Simulation summary

Compound, Symmetry, Case, Theory, Remark, Result, measured
TlSe-type TlInTe2, I4/mcm, "(101) surface, 8.1 Å film", HSE06, -, EA 3.72 eV, -
Cr₃Rh₄, C2/m, -, r2SCAN, -, DOS near E_F (about ±0.4 eV) 1.143 states/eV per atom; arithmetic mean of the Voigt and Reuss shear moduli 115.7 GPa; modulus of elasticity (Hill average) 303.2 GPa; Poisson's ratio (Hill) 0.310, -
CsSc₂F₇, Cmmm, -, HSE06, -, calculated max. energy gap near E_F 7.894 eV; calculated gap between the highest occupied and lowest unoccupied levels 7.894 eV, -
silica, P6₃22, "Na_{Si} center, 1/12 substitution", r2SCAN, -, net spin magnetic moment per cell 3 Bohr magnetons; max. atomic spin moment m_s 0.639 Bohr magnetons, -
Y3GaO, Cmcm, -, r2SCAN, -, Debye temperature from elastic wave velocities 366.7 K, -
YbAgBi, P6₃mc, "Pb_{Bi} center, 1/12 substitution", r2SCAN, -, lattice volume change on a per-atom basis -0.138 %, -
Mg₆AuGa, I4/mmm, "(100) surface, film thickness 9.8 Å", PET-MAD-S 1.6 (machine-learned potential), -, surface energy σ 0.69 J m-2, -
BaLa2S4, I-42d, "Sb substituting for S, 1 in 16", vdW-DF2, doubtful: it includes the strain energy of another functional's geometry, substitution energy E_sub 3.87 eV, -
Mo2Co3Si4, Imm2, -, MACE-MPA-0 (machine-learned potential), -, formation energy -0.26 eV/atom, -
chalcopyrite silver indium sulfide, -, "Re_{In} center, 1/8 substitution", HSE06, -, calculated max. energy gap near E_F 0.955 eV; calculated gap between the highest occupied and lowest unoccupied levels 0.505 eV, "undoped AgInS2 (chalcopyrite, I-42d): band gap 1.9 eV (direct, at unspecified low temperature, electroreflectance)"
In₂MnTeO₈, Cmmm, -, GAM, -, total magnetic moment per atom 0.25 μB/atom, -
Ce₅Fe₂B₆, R3̄m, "Nᵢ⁰ center, 52-atom supercell, elemental reference states", HSE06, doubtful: it includes the strain energy of another functional's geometry, ΔE_f -2.73 eV, -
MoNiB₂, P2₁/m, "(010) surface, film thickness 7.6 Å", r2SCAN+rVV10, -, E_vac − E_F 5.01 eV, -
NaAgN₂O₄, Fdd2, -, CHGNet 0.3.0 (machine-learned potential), doubtful: it relaxed to a cell whose proportions differ from the given one's by over 8%, volume per atom 15.1 Å^3/atom, volume 14.39 Å³/atom (diffraction)
AgCu₃In, P1̄, -, optPBE-vdW, -, DOS near E_F (about ±0.4 eV) 0.294 states/eV per atom, -
ScNi2Sb, P63/mmc, "(10-10) surface, 7.2 Å film", r2SCAN, -, DOS near E_F (about ±0.2 eV) 0.649 states/eV per atom, -
PdAuAgIn, I4̄m2, -, PET-MAD-S 1.6 (machine-learned potential), -, arithmetic mean of the Voigt and Reuss shear moduli 25.41 GPa; modulus of elasticity (Hill average) 70.68 GPa; C11 134.0 GPa; C12 81.24 GPa; C13 106.1 GPa; C33 123.7 GPa, -
Mg₇In, C2/m, "Nᵢ⁰ center, Mg-rich environment, 32 atoms per supercell", r2SCAN, -, ΔE_f -0.78 eV, -
CaZrP, P4/nmm, "(100) surface, film thickness 6.2 Å", HSE06, -, E_vac − E_F 3.49 eV, -
Ba₆SSe₅, C2/m, -, HSE06, -, calculated max. energy gap near E_F 2.887 eV; calculated gap between the highest occupied and lowest unoccupied levels 2.887 eV, -
Ta₈Cd₂C₄AsP, Imm2, -, PBEsol, doubtful: it relaxed to a cell whose proportions differ from the given one's by over 8%, formation energy -0.56 eV/atom, -
UVC2, Pnma, -, HSEsol, -, calculated bandgap energy 0.00 eV, -
Pt3Al, P4/mbm, "Bi substituting for Pt (site 3 of 3), 1 in 24", HSE12s, -, DOS near E_F (about ±0.4 eV) 0.327 states/eV per atom, -
Pb5SSe2Te2, C2/m, "neutral Te vacancy, 30-atom cell", GW (G0W0 from r2SCAN), doubtful, calculated max. energy gap near E_F 0.437 eV, -
FePt2, I4/mmm, "(001) surface, 11.3 Å film", HSEsol, doubtful, E_vac − E_F 5.24 eV, -
B₂₄C₅As, Cm, dopant pair: middle, HSE06, "doubtful: the cells may differ in a second way, such as a distortion that only some of them made, so their differences needn't come from the stated change", calculated max. energy gap near E_F 1.294 eV; calculated gap between the highest occupied and lowest unoccupied levels 1.294 eV, -
MgCdZn₃Te₅, Cm, -, PBEsol, -, polycrystalline transverse sound velocity 1.851 km/s; Debye temperature from elastic wave velocities 198.4 K, -
Sn₂GeSi, Pm, "Bi_{Sn} center (site 4 of 6), 1/12 substitution", PET-OMat-S (machine-learned potential), -, substitution energy E_sub 0.61 eV, -
Fr₂LuAgBr₆, I4/mmm, "I_{Br} center, 1/18 substitution", r2SCAN, -, substitution energy E_sub 0.65 eV, -
AuCu₅, -, "(101̄0)-oriented slab, approximately 12 Å in thickness, {11-20}-oriented in the parent hexagonal frame, zinc in place of the outermost copper", PBEsol, -, calculated bandgap energy 0.00 eV, -
SrPt3Si2, P63/mmc, "Co substituting for Pt (7-fold site), 1 in 18", PBEsol, doubtful, DOS near E_F (about ±0.4 eV) 0.441 states/eV per atom, -
double perovskite Ba₂YSbO₆, -, "In_{Y} center, 1/4 substitution", PBEsol, -, unit-cell parameter a 8.367 Å; mean distance between the dopant and its 6 nearest neighbours 2.163 Å; lattice volume change on a per-atom basis -1.081 %, -